DFT results

compound, space group, theory, ΔEf [eV atom⁻¹], expt.
Ce3MgAlS7, "P6_3, #173", r2SCAN, -2.08, -
RbAuBr4, "P2_1/c, #14", r2SCAN, -0.88, formation enthalpy = -0.8594 eV/atom (isoperibol solution calorimetry)
Na2CdSiSe4, "I-42m, #121", r²SCAN+rVV10, -0.92, -
CsBrF, "I4/mmm, #139", rev-vdW-DF2, -1.90, -